First-principles data

We ran DFT-PBE on beta-Ge3N4 (#176) ([0001] axis strained uniaxially by -1.6%) and found that its static dielectric constant ε_0 is 10.3. Experiment gives Ge3N4 (phase not stated) a static permittivity of 6.5 (film).
We ran GFN1-xTB (tight binding) on beta-W and found that its E − E_fcc is -22.41 meV atom⁻¹.
When CoV2 (#225) is calculated with DFT-PBEsol, the E_form is 0.37 eV atom⁻¹.
When HfGe2TiO8 (#12) (lattice fixed to that of HfZr2TiO8) is calculated with DFT-PBEsol, the lowest q = 0 optical phonon frequency ν_opt (minus sign if imaginary) is -144.9 cm^-1.
We ran MACE-MPA-0+D3(BJ) (machine-learned potential) on InSbSe3 (#160) and found that its B_0 is 38 GPa.
When VWO5 (#31) (+2.4% biaxial (001) strain at constant perpendicular cell length) is calculated with LAK, the net magnetization is 0.14 Bohr magnetons per atom.
We ran DFT-PBEsol on GeSc2Se2Te2 (#44) and found that its volume is 25.4 Å³ per atom.
We ran DFT-PBEsol on ScGaN2 (Pmc21) and found that its ρ is 4.673 g/cm3, its mean NN distance is 1.978 Å, its unit-cell edge length a is 3.351 Å, its unit-cell parameter b is 5.921 Å, its c-axis length is 5.111 Å and its average Sc-site bond length (4 nearest neighbors) is 2.087 Å.
We ran DFT-PBE on InGaSbAs (I212121) and found that its isotropic shear modulus μ (Hill approximation) is 26.42 GPa, its Young's modulus E in the Hill approximation is 66.55 GPa, its Poisson's ratio ν_H in the Hill approximation is 0.260, its empirically estimated Vickers hardness is 3.989 GPa, its longitudinal sound velocity v_l (polycrystalline) is 3.909 km s⁻¹ and its transverse acoustic velocity v_T in polycrystalline form is 2.228 km s⁻¹.
We ran PBEsol+U on TaSbO5 (#107) (remark: doubtful) and found that its directionally averaged hole effective mass (harmonic mean) is 1.488 m₀.
When HfTi3O8 (#8) ((001) in-plane biaxial strain of -3.6%) is calculated with DFT-PBEsol, the volume is 12.0 Å³ per atom.
We ran DFT-PBEsol on CdZn4S3Se2 (#160) and found that its average electron effective mass is 0.13 m₀.
We ran DFT-PBEsol on VMnAs (#129) (remark: doubtful) and found that its DOS near E_F (about ±0.2 eV) is 1.037 states/eV per atom.
We ran CHGNet 0.3.0 (machine-learned potential) on a two-dimensional crystal of MoTe2 (remark: without LO-TO splitting) and found that its maximum zone-center phonon frequency (no LO-TO splitting) is 257 cm^-1.
When SbFeO2F2 (#15) (+2% biaxial (100) strain at constant perpendicular cell length) is calculated with DFT (LDA), the maximum atom-resolved spin moment is 4.118 Bohr magnetons.
We ran PW91 on ScBiO2Te (#107) and found that its calculated E_gap is 0.61 eV.
We ran DFT-PBE on Ni5Ga3Pb2 (Cmcm) and found that its volume is 15.3 Å³ per atom.
We ran PET-OMat-S (machine-learned potential) on NaCrSe2 (#12) (remark: not the ground state) and found that its volume is 21.1 Å³ per atom. Experiment gives NaCrSe2 (R-3m) a volume of 20.50 Å³/atom (300 K, diffraction).
When PbGe2C (#156) is calculated with DFT-PBE, the DOS near E_F (about ±0.2 eV) is 0.453 states/eV per atom and the ⟨v_F⟩ is 5.655 10⁵ m/s.
We ran PBE+D3(BJ) on MoWS4 (#12) ((100) in-plane biaxial strain of -0.5%) and found that its unit-cell edge length a is 24.84 Å, its unit-cell parameter b is 3.136 Å, its c-axis length is 5.432 Å, its ρ is 6.565 g/cm3, its mean NN distance is 2.398 Å and its shortest S–neighbor distance in the first coordination shell is 2.396 Å.
When Cs6NiCdO2 (#187) ((10-10) in-plane biaxial strain of -1.5%) is calculated with DFT-PBE, the mean in-plane stress σ_∥ (positive = tensile) is -0.250 GPa.
We ran DFT-PBE on IrCo2Ni (#123) (under 4 GPa) and found that its DOS near E_F (about ±0.2 eV) is 1.517 states/eV per atom, its ⟨v_F⟩ is 2.587 10⁵ m/s, its spin polarization around the Fermi energy is -33.80 % and its maximum atom-resolved spin moment is 1.501 Bohr magnetons.
We ran PET-MAD-S 1.6 (machine-learned potential) on Y4Sb2Te3 (#215) and found that its volume is 40.1 Å³ per atom.
When BaSrTi2O6 (#38) (ε = +1% along [100], all other strain components zero) is calculated with DFT-PBE, the calculated minimum direct energy gap is 2.291 eV. As measured, BaSrTi2O6 (alloy, Pm-3m) has a smallest direct gap of 3.96 eV (film, optical transmittance).
When PbFCl (#194) ([0001] axis strained uniaxially by -0.5%) is calculated with DFT-PBE, the directionally averaged hole effective mass (harmonic mean) is 1.046 m₀, the ΔE vs. the undeformed cell is 0.078 meV atom⁻¹ and the uniaxial stress (tension positive) is -0.155 GPa.
When CoSi (#62) is calculated with DFT-PBE, the net magnetization is 0.14 Bohr magnetons per atom.
We ran PET-OMat-S (machine-learned potential) on TaNb2V3N6 (Pm) and found that its isotropic shear modulus μ (Hill approximation) is 221.9 GPa and its Young's modulus E in the Hill approximation is 543.2 GPa.
We ran revPBE on TiReSe4 (P-6m2) and found that its DOS near E_F (about ±0.2 eV) is 0.726 states/eV per atom and its maximum atom-resolved spin moment is 0.000 Bohr magnetons.
When Y2HfTiO7 (#8) ((010) in-plane biaxial strain of -3%) is calculated with LDA+U, the calculated minimum direct energy gap is 4.358 eV.
We ran PET-OMat-S (machine-learned potential) on NiPtAg2Au4 (#123) (remark: without LO-TO splitting) and found that its maximum zone-center phonon frequency (no LO-TO splitting) is 180 cm^-1.
We ran DFT-PBE on SnSi3O8 (#12) ([010] axis strained uniaxially by +1%) and found that its volume is 9.1 Å³ per atom.
We ran PBE+D3 on HgCdSe2 (#156) (remark: doubtful: so small a gap may close between the k-points) and found that its calculated E_gap is 0.09 eV.